Computed values

* Li2SrCaH6 (R32): DFT-HSE06 calculated E$_{g}$ (direct) 3.01 eV
* Cd$_{2}$SnS$_{4}$ (Imma, no. 74): DFT-HSE06 calculated E$_{g}$ (direct) 1.27 eV
* potassium germanium trichloride (KGeCl$_{3}$) (P2$_{1}$2$_{1}$2$_{1}$, no. 19): DFT-HSE06 calculated E$_{g}$ (direct) 4.79 eV
* NbBr5 (C2/m): DFT-HSE06 calculated E$_{g}$ (direct) 2.40 eV
* LiTi$_{2}$Pt$_{3}$As$_{3}$ (Imm2, no. 44): DFT-r2SCAN calculated E$_{g}$ (direct) 0.64 eV
* CuNbRe$_{2}$S$_{4}$ (P-1, no. 2): DFT-PBE calculated E$_{g}$ (direct) 1.04 eV
* LuHfNbO$_{6}$ (P-1, no. 2): DFT-r2SCAN calculated E$_{g}$ (direct) 3.81 eV
* LuOCl (P4/nmm): DFT-HSE06 calculated E$_{g}$ (direct) 6.48 eV
* phenacite-type lithium tungsten oxide: DFT-HSE06 calculated E$_{g}$ (direct) 6.94 eV, ρ 4.53 g/cm^3, signed distance to the hull of all other phases (positive above) -57 meV per atom
* Cs$_{2}$TlLuF$_{6}$ (P2$_{1}$/c, no. 14): DFT-HSE06 calculated E$_{g}$ (direct) 6.49 eV
* LaOBr (P4/nmm): DFT-HSE06 calculated E$_{g}$ (direct) 5.18 eV; vs experimental value: optical gap = 5.35 eV (powder, diffuse reflectance edge)
* NaLi$_{2}$Sb (Fm-3m, no. 225): r2SCANh calculated E$_{g}$ (direct) 2.83 eV, calculated SOC-corrected band gap 1.37 eV, ρ 3.36 g/cm^3, signed distance to the hull of all other phases (positive above) -9 meV per atom
* KLa$_{2}$I$_{5}$ (I4/mcm, no. 140): DFT-HSE06 calculated E$_{g}$ (direct) 0.79 eV
* rubidium bisulfate (RbHSO$_{4}$) (P1, no. 1): DFT-HSE06 calculated E$_{g}$ (direct) 7.41 eV
* CuGa$_{2}$AlO$_{5}$ (P-6m2, no. 187): DFT-HSE06 calculated E$_{g}$ (direct) 4.10 eV, ρ 5.59 g/cm^3, signed distance to the hull of all other phases (positive above) 40 meV per atom
* Sr$_{2}$MgH$_{6}$ (Fm-3m, no. 225): r2SCANh calculated E$_{g}$ (direct) 3.06 eV, ρ 3.03 g/cm^3